Tm3Mn3Ga2Si (P-62m): theory against experiment

Volume
- calculated, DFT (r2SCAN): 19.17 Å³/atom
- expt.: 19.05 Å³/atom (diffraction)